First-principles data

compound	space group	system	method	result	experiment
beta-silicon carbide	-	-2% [110] uniaxial strain	GGA-PBEsol	Poisson's ratio (Hill average) 0.181; longitudinal speed of sound in a polycrystal 12.20 km/s; transverse speed of sound in a polycrystal 7.613 km/s; elastic Debye temperature 1152 K	unstrained SiC (3C, F-43m): Debye temperature = 1200 K; unstrained SiC (cubic, F-43m): longitudinal speed of sound = 11.2 km/s; unstrained SiC (phase not stated): transverse speed of sound = 7700 m/s (ceramic, hot-pressed); unstrained SiC (β, cubic, F-43m): Poisson's ratio = 0.16 (polycrystal, CVD material)
rock-salt AgBr	Fm-3m	-	GGA-PBEsol	Poisson's ratio (Hill average) 0.406; longitudinal speed of sound in a polycrystal 3.124 km/s; transverse speed of sound in a polycrystal 1.245 km/s; elastic Debye temperature 148.1 K	Poisson's ratio = 0.401 (treated as isotropic solid), longitudinal speed of sound = 3.06 km/s (low temperature, LA phonon velocity near zone centre), Debye temperature = 144 K (298 K, calorimetric, fitted to room-temperature data)
B1 lithium chloride	-	-	GGA-PBEsol	Poisson's ratio (Hill average) 0.224; longitudinal speed of sound in a polycrystal 5.564 km/s; transverse speed of sound in a polycrystal 3.317 km/s; elastic Debye temperature 432.0 K	Poisson's ratio = 0.245 (298 K), longitudinal speed of sound = 5.26 km/s (NaCl structure, polycrystal, derived from elastic constants and density, VRH average), transverse speed of sound = 3.06 km/s (at 298 K), Debye temperature = 422 K (calorimetric, limit T to 0 K)
zinc-blende BeS	F-43m	-	GGA-PBEsol	Poisson's ratio (Hill average) 0.222; longitudinal speed of sound in a polycrystal 8.768 km/s; transverse speed of sound in a polycrystal 5.240 km/s; elastic Debye temperature 713.3 K	-
zincblende gallium phosphide	F4̄3m, cubic	-	GGA-PBEsol	Poisson's ratio (Hill average) 0.242; Vickers hardness (empirical estimate) 7.957 GPa; longitudinal speed of sound in a polycrystal 6.104 km/s; transverse speed of sound in a polycrystal 3.561 km/s; elastic Debye temperature 432.4 K	Poisson's ratio = 0.244 (isotropic average of measured elastic constants), Knoop hardness = 9.45 GPa (25 g load, varies by ±1550 MPa with indenter orientation), longitudinal speed of sound = 6.32 km/s (298 K), transverse speed of sound = 3.75 km/s, Debye temperature = 444 K (from the low-temperature elastic constants, on a single crystal)
rocksalt barium sulfide	-	-	GGA-PBEsol	Poisson's ratio (Hill average) 0.265; longitudinal speed of sound in a polycrystal 4.283 km/s; transverse speed of sound in a polycrystal 2.422 km/s; elastic Debye temperature 253.3 K	-
B2 nickel monoaluminide	Pm3̄m, cubic	-	PET-OMAD-S (machine-learned potential)	Poisson's ratio (Hill average) 0.325; longitudinal speed of sound in a polycrystal 6.262 km/s; transverse speed of sound in a polycrystal 3.186 km/s; elastic Debye temperature 467.8 K	Poisson's ratio = 0.313 (298 K)
CdTi₃C	Pm3̄m, cubic	-	LDA	Poisson's ratio (Hill average) 0.229; longitudinal speed of sound in a polycrystal 7.189 km/s; transverse speed of sound in a polycrystal 4.262 km/s; elastic Debye temperature 579.2 K	-
γ-copper(I) bromide	F4̄3m, cubic	-	GGA-PBEsol	Poisson's ratio (Hill average) 0.394; longitudinal speed of sound in a polycrystal 3.620 km/s; transverse speed of sound in a polycrystal 1.515 km/s; elastic Debye temperature 182.6 K	longitudinal speed of sound = 3.33 km/s (single crystal, low temperature, resonant Brillouin scattering), Debye temperature = 207 K (300 K)
rock-salt SrS	Fm-3m	+4.5% shear strain between [001] and [110]	GGA-PBEsol	Poisson's ratio (Hill average) 0.234; longitudinal speed of sound in a polycrystal 5.151 km/s; transverse speed of sound in a polycrystal 3.036 km/s; elastic Debye temperature 335.7 K	-
Ta₂CSi	Pmm2, orthorhombic	-	GGA-PBEsol	Poisson's ratio (Hill average) 0.314; longitudinal speed of sound in a polycrystal 5.282 km/s; transverse speed of sound in a polycrystal 2.749 km/s; elastic Debye temperature 378.5 K	-
A15 trivanadium silicide	-	-	GGA-PBEsol	Poisson's ratio (Hill average) 0.420; longitudinal speed of sound in a polycrystal 6.531 km/s; transverse speed of sound in a polycrystal 2.421 km/s; elastic Debye temperature 352.1 K	Poisson's ratio = 0.298, longitudinal speed of sound = 7.12 km/s (by ultrasound), transverse speed of sound = 3.82 km/s (by ultrasound), Debye temperature = 300 K (A15, from elastic constants, low temperature)